Simulation summary

ZnBe2V2O8 (P-3), temperature: 300 by HSE06 -> lattice contribution to the thermal conductivity at room temperature, maximum over all directions (Boltzmann transport, HSE06) 6.49 W m⁻¹ K⁻¹, κL,avg (300 K, isotopically pure, BTE, HSE06) 6.10 W m⁻¹ K⁻¹, relative contribution of four-phonon processes to the scattering of heat-carrying modes at room temperature, from the Boltzmann transport equation with HSE06 11.3 %, phonon mean free path at 50% cumulative lattice thermal conductivity at room temperature (BTE, HSE06) 18.9 nm, κ_lat (a axis, 300 K, HSE06 BTE) 6.49 W m⁻¹ K⁻¹, lattice contribution to the thermal conductivity along b at room temperature (Boltzmann transport, HSE06 hybrid functional) 6.49 W m⁻¹ K⁻¹
magnesium dimolybdate (P21/c), temperature: 300 by HSE06 -> lattice contribution to the thermal conductivity at room temperature, maximum over all directions (Boltzmann transport, HSE06) 1.72 W m⁻¹ K⁻¹, κL,avg (300 K, isotopically pure, BTE, HSE06) 1.33 W m⁻¹ K⁻¹, relative contribution of four-phonon processes to the scattering of heat-carrying modes at room temperature, from the Boltzmann transport equation with HSE06 39.8 %, phonon mean free path at 50% cumulative lattice thermal conductivity at room temperature (BTE, HSE06) 9.6 nm, κ_lat (a axis, 300 K, HSE06 BTE) 1.72 W m⁻¹ K⁻¹, lattice contribution to the thermal conductivity along b at room temperature (Boltzmann transport, HSE06 hybrid functional) 1.48 W m⁻¹ K⁻¹
Be2BPN4 (Pmn21), temperature: 300 by HSE06 -> lattice contribution to the thermal conductivity at room temperature, maximum over all directions (Boltzmann transport, HSE06) 287.29 W m⁻¹ K⁻¹, κL,avg (300 K, isotopically pure, BTE, HSE06) 266.89 W m⁻¹ K⁻¹, relative contribution of four-phonon processes to the scattering of heat-carrying modes at room temperature, from the Boltzmann transport equation with HSE06 1.3 %, phonon mean free path at 50% cumulative lattice thermal conductivity at room temperature (BTE, HSE06) 272.5 nm, κ_lat (a axis, 300 K, HSE06 BTE) 287.29 W m⁻¹ K⁻¹, lattice contribution to the thermal conductivity along b at room temperature (Boltzmann transport, HSE06 hybrid functional) 201.27 W m⁻¹ K⁻¹
RbAgCdTe2 (Pnma), temperature: 300 by HSE06+D3 -> lattice contribution to the thermal conductivity at room temperature, maximum over all directions (Boltzmann transport, HSE06) 0.77 W m⁻¹ K⁻¹, κL,avg (300 K, isotopically pure, BTE, HSE06) 0.67 W m⁻¹ K⁻¹, relative contribution of four-phonon processes to the scattering of heat-carrying modes at room temperature, from the Boltzmann transport equation with HSE06 10.3 %, phonon mean free path at 50% cumulative lattice thermal conductivity at room temperature (BTE, HSE06) 18.9 nm, κ_lat (a axis, 300 K, HSE06 BTE) 0.58 W m⁻¹ K⁻¹, lattice contribution to the thermal conductivity along b at room temperature (Boltzmann transport, HSE06 hybrid functional) 0.77 W m⁻¹ K⁻¹
TaPtAl (F-43m), temperature: 300 by HSE06 -> lattice contribution to the thermal conductivity at room temperature, maximum over all directions (Boltzmann transport, HSE06) 62.39 W m⁻¹ K⁻¹, κL,avg (300 K, isotopically pure, BTE, HSE06) 63.35 W m⁻¹ K⁻¹, relative contribution of four-phonon processes to the scattering of heat-carrying modes at room temperature, from the Boltzmann transport equation with HSE06 6.4 %, phonon mean free path at 50% cumulative lattice thermal conductivity at room temperature (BTE, HSE06) 168.1 nm, κ_lat (a axis, 300 K, HSE06 BTE) 62.39 W m⁻¹ K⁻¹, lattice contribution to the thermal conductivity along b at room temperature (Boltzmann transport, HSE06 hybrid functional) 62.39 W m⁻¹ K⁻¹
AgCuGa2Te2Se2 (C2), temperature: 300 by HSE06 -> lattice contribution to the thermal conductivity at room temperature, maximum over all directions (Boltzmann transport, HSE06) 2.32 W m⁻¹ K⁻¹, κL,avg (300 K, isotopically pure, BTE, HSE06) 2.07 W m⁻¹ K⁻¹, relative contribution of four-phonon processes to the scattering of heat-carrying modes at room temperature, from the Boltzmann transport equation with HSE06 17.1 %, phonon mean free path at 50% cumulative lattice thermal conductivity at room temperature (BTE, HSE06) 90.7 nm, κ_lat (a axis, 300 K, HSE06 BTE) 1.87 W m⁻¹ K⁻¹, lattice contribution to the thermal conductivity along b at room temperature (Boltzmann transport, HSE06 hybrid functional) 1.99 W m⁻¹ K⁻¹
aluminum titanate (P-1), temperature: 300 by HSE06 -> lattice contribution to the thermal conductivity at room temperature, maximum over all directions (Boltzmann transport, HSE06) 14.17 W m⁻¹ K⁻¹, κL,avg (300 K, isotopically pure, BTE, HSE06) 13.18 W m⁻¹ K⁻¹, relative contribution of four-phonon processes to the scattering of heat-carrying modes at room temperature, from the Boltzmann transport equation with HSE06 4.1 %, phonon mean free path at 50% cumulative lattice thermal conductivity at room temperature (BTE, HSE06) 38.6 nm, κ_lat (a axis, 300 K, HSE06 BTE) 12.34 W m⁻¹ K⁻¹, lattice contribution to the thermal conductivity along b at room temperature (Boltzmann transport, HSE06 hybrid functional) 12.90 W m⁻¹ K⁻¹; vs experiment: Al2TiO5 (orthorhombic, Cmcm): thermal conductivity 2 W/(m K) (ceramic, 293 K)
Be7SiN6 (Pmm2), temperature: 300 by HSE06 -> lattice contribution to the thermal conductivity at room temperature, maximum over all directions (Boltzmann transport, HSE06) 64.99 W m⁻¹ K⁻¹, κL,avg (300 K, isotopically pure, BTE, HSE06) 46.69 W m⁻¹ K⁻¹, relative contribution of four-phonon processes to the scattering of heat-carrying modes at room temperature, from the Boltzmann transport equation with HSE06 3.8 %, phonon mean free path at 50% cumulative lattice thermal conductivity at room temperature (BTE, HSE06) 53.6 nm, κ_lat (a axis, 300 K, HSE06 BTE) 64.99 W m⁻¹ K⁻¹, lattice contribution to the thermal conductivity along b at room temperature (Boltzmann transport, HSE06 hybrid functional) 34.08 W m⁻¹ K⁻¹
CaZr(AsO4)2 (I-4m2) by HSE06 -> lattice contribution to the thermal conductivity at room temperature, maximum over all directions (Boltzmann transport, HSE06) 10.79 W m⁻¹ K⁻¹
SrB4S7 (Pmn21), temperature: 300 by HSE06 -> lattice contribution to the thermal conductivity at room temperature, maximum over all directions (Boltzmann transport, HSE06) 5.60 W m⁻¹ K⁻¹, κL,avg (300 K, isotopically pure, BTE, HSE06) 4.54 W m⁻¹ K⁻¹, relative contribution of four-phonon processes to the scattering of heat-carrying modes at room temperature, from the Boltzmann transport equation with HSE06 7.3 %, phonon mean free path at 50% cumulative lattice thermal conductivity at room temperature (BTE, HSE06) 11.0 nm, κ_lat (a axis, 300 K, HSE06 BTE) 2.84 W m⁻¹ K⁻¹, lattice contribution to the thermal conductivity along b at room temperature (Boltzmann transport, HSE06 hybrid functional) 4.75 W m⁻¹ K⁻¹
2H-molybdenum disulfide, temperature: 300 by HSE06+D3 -> lattice contribution to the thermal conductivity at room temperature, maximum over all directions (Boltzmann transport, HSE06) 113.82 W m⁻¹ K⁻¹, κL,avg (300 K, isotopically pure, BTE, HSE06) 96.17 W m⁻¹ K⁻¹, relative contribution of four-phonon processes to the scattering of heat-carrying modes at room temperature, from the Boltzmann transport equation with HSE06 1.5 %, phonon mean free path at 50% cumulative lattice thermal conductivity at room temperature (BTE, HSE06) 163.7 nm, κ_lat (a axis, 300 K, HSE06 BTE) 113.82 W m⁻¹ K⁻¹, lattice contribution to the thermal conductivity along b at room temperature (Boltzmann transport, HSE06 hybrid functional) 113.82 W m⁻¹ K⁻¹; vs experiment: thermal conductivity 80 W/(m K) (in the basal plane, 295 K, time-domain thermoreflectance)
AgVTeO6 (Cc), temperature: 300 by HSE06 -> lattice contribution to the thermal conductivity at room temperature, maximum over all directions (Boltzmann transport, HSE06) 1.47 W m⁻¹ K⁻¹, κL,avg (300 K, isotopically pure, BTE, HSE06) 1.37 W m⁻¹ K⁻¹, relative contribution of four-phonon processes to the scattering of heat-carrying modes at room temperature, from the Boltzmann transport equation with HSE06 14.3 %, phonon mean free path at 50% cumulative lattice thermal conductivity at room temperature (BTE, HSE06) 2.1 nm, κ_lat (a axis, 300 K, HSE06 BTE) 1.22 W m⁻¹ K⁻¹, lattice contribution to the thermal conductivity along b at room temperature (Boltzmann transport, HSE06 hybrid functional) 1.41 W m⁻¹ K⁻¹
PtVO4 (Cmmm), temperature: 300 by HSE06 (remark: without scattering by spins) -> lattice contribution to the thermal conductivity at room temperature, maximum over all directions (Boltzmann transport, HSE06) 83.10 W m⁻¹ K⁻¹, κL,avg (300 K, isotopically pure, BTE, HSE06) 51.25 W m⁻¹ K⁻¹, κ_lat (a axis, 300 K, HSE06 BTE) 32.89 W m⁻¹ K⁻¹, lattice contribution to the thermal conductivity along b at room temperature (Boltzmann transport, HSE06 hybrid functional) 36.75 W m⁻¹ K⁻¹, c-axis κl at room temperature obtained by solving the BTE at the HSE06 level 83.10 W m⁻¹ K⁻¹
Li6TaSe4Br3 (R3), temperature: 300 by HSE06 -> lattice contribution to the thermal conductivity at room temperature, maximum over all directions (Boltzmann transport, HSE06) 2.35 W m⁻¹ K⁻¹, κL,avg (300 K, isotopically pure, BTE, HSE06) 2.37 W m⁻¹ K⁻¹, 4-phonon to total scattering rate ratio τ_4ph⁻¹/τ_tot⁻¹ for heat-carrying modes at room temperature (HSE06) 20 %, phonon mean free path at 50% cumulative lattice thermal conductivity at room temperature (BTE, HSE06) 48.6 nm, κ_lat (a axis, 300 K, HSE06 BTE) 2.35 W m⁻¹ K⁻¹, lattice contribution to the thermal conductivity along b at room temperature (Boltzmann transport, HSE06 hybrid functional) 2.35 W m⁻¹ K⁻¹
Cu3PdO4 (Cmmm), temperature: 300 by HSE06 (remark: without scattering by spins) -> lattice contribution to the thermal conductivity at room temperature, maximum over all directions (Boltzmann transport, HSE06) 86.87 W m⁻¹ K⁻¹, κL,avg (300 K, isotopically pure, BTE, HSE06) 69.06 W m⁻¹ K⁻¹, κ_lat (a axis, 300 K, HSE06 BTE) 86.87 W m⁻¹ K⁻¹, lattice contribution to the thermal conductivity along b at room temperature (Boltzmann transport, HSE06 hybrid functional) 61.52 W m⁻¹ K⁻¹, c-axis κl at room temperature obtained by solving the BTE at the HSE06 level 49.18 W m⁻¹ K⁻¹
Ga2Ti2O7 (C2/m), temperature: 300 by HSE06 -> lattice contribution to the thermal conductivity at room temperature, maximum over all directions (Boltzmann transport, HSE06) 10.56 W m⁻¹ K⁻¹, κL,avg (300 K, isotopically pure, BTE, HSE06) 5.92 W m⁻¹ K⁻¹, relative contribution of four-phonon processes to the scattering of heat-carrying modes at room temperature, from the Boltzmann transport equation with HSE06 7.8 %, phonon mean free path at 50% cumulative lattice thermal conductivity at room temperature (BTE, HSE06) 28.7 nm, κ_lat (a axis, 300 K, HSE06 BTE) 4.41 W m⁻¹ K⁻¹, lattice contribution to the thermal conductivity along b at room temperature (Boltzmann transport, HSE06 hybrid functional) 10.56 W m⁻¹ K⁻¹